Simulation summary

r²SCAN predicts that Cd₂AsI [No. 122] has a volume per atom of 34 Å3/atom.
r²SCAN gives TiW₂Re [No. 216] a width of the photon-energy range with indefinite permittivity of 0.00 eV, a chroma √(a*² + b*²) of 2, a CIELAB L* of 78, a color coordinate a* of 0.00, a b* color value (+ yellow, − blue) of 2 and a lowest plasma energy ħω_p over all polarisations of 6.26 eV.
GGA-PBEsol predicts that Ti₂VC₃(202̄1) surface [No. 194] (remark: perhaps lowered by a distortion) has a surface energy γ of 2.6 J/m².
Boltzmann equation in PET-OMat, on a structure that the potential relaxed and DFT didn't gives CuPtO₂ [No. 119] (temperature: 300, grain: 50) an average lattice thermal conductivity at 300 K from the Boltzmann transport equation with a machine-learned potential of 12.66 W m⁻¹ K⁻¹, a largest eigenvalue of the κl tensor at 300 K (MLIP + BTE) of 16.53 W m⁻¹ K⁻¹, a lattice contribution to the thermal conductivity at 300 K, minimized over direction (Boltzmann equation, ML interatomic potential) of 10.73 W m⁻¹ K⁻¹, an anisotropy factor κ_lat(max)/κ_lat(min) at T = 300 K from the BTE with MLIP force constants of 1.54, a Tr(κL)/3 of the isotope-pure crystal at 300 K from the phonon Boltzmann equation with an ML interatomic potential of 12.78 W m⁻¹ K⁻¹ and an average phonon linewidth as a percentage of frequency at 300 K from a BTE calculation with a machine learning potential (MLP) of 1.03 %.
HSE06 gives tetragonal SrTiO3 [I4/mcm] a calculated energy gap of 3.4 eV. When SrTiO3 (I4/mcm) is measured, the band gap is 3.22 eV (perovskite, single crystal, 8 K, photoluminescence).
r2SCAN+U gives NiGeO3 [P21/c] a shear modulus of 61 GPa and a modulus of elasticity in tension of 158 GPa.
Boltzmann equation in r2SCAN+rVV10 predicts that SnGeO4 [Cmmm] (temperature: 300) has an orientation-averaged phonon thermal conductivity at 300 K from r²SCAN Boltzmann transport calculations of 34.07 W m⁻¹ K⁻¹, a vdW-corrected r2SCAN phonon thermal conductivity κph in the direction of poorest heat conduction at 300 K of 26.7 W m⁻¹ K⁻¹, a max/min LTC anisotropy at 300 K (DFT-r2SCAN + BTE) of 1.47, a mean phonon Γ/ω at 300 K (r2SCAN BTE) of 1.00 % and a r2SCAN BTE coherent share of κ_lat at 300 K of 1.00 %.
r2SCAN+U predicts that AgFePtO4 [P2/m] has a volume per atom of 14 Å3/atom.
r2SCAN+rVV10 predicts that BPH₆(100) surface [No. 31] has a surface energy γ of 0.1 J/m².
r²SCAN predicts that Cu₄ZnFeGe₂S₈ [No. 38] has a shear modulus of 36 GPa and a modulus of elasticity in tension of 94 GPa.
r2SCAN+U predicts that CaV₂O₅ [No. 59] has a formation energy per atom of -2.8 eV per atom.
r²SCAN gives Zr₈ON₆ [No. 225] a bulk elastic modulus of 239 GPa.
r2SCAN+rVV10 predicts that ordered W₀.₅Mo₀.₅S₂ [No. 59] has a formation energy per atom of -1.0 eV per atom.
Boltzmann equation in r2SCAN+U predicts that Cu₃GeTa₃O₁₁ [No. 167] (temperature: 300) has a Tr(κph)/3 at 300 K from the phonon Boltzmann equation at the r2SCAN+U level of 2.18 W m⁻¹ K⁻¹, a lowest directional κL at 300 K (r2SCAN+U, phonon BTE) of 2.12 W m⁻¹ K⁻¹, a κL,max/κL,min at 300 K from the r²SCAN+U phonon BTE of 1.08, a mean relative phonon linewidth at 300 K (BTE, r2SCAN+U) of 3.20 % and a coherence fraction κC/κL at 300 K (r2SCAN+U, BTE) of 26.00 %.
r²SCAN gives Rh₂Ir [No. 63] a bulk elastic modulus of 314 GPa.
Kwant, on bands from HSE06 with spin-orbit coupling gives Li₃MgBiSe [No. 160] (donors: 10, acceptors: 10, bias: 0.3) a tunnelling current density under 0.3 V reverse bias of 6 log₁₀ of A/cm², a zero-bias tunneling resistance of -5.3 log₁₀ of Ω cm² and a peak forward tunneling current density of 3.6 log₁₀ of A/cm².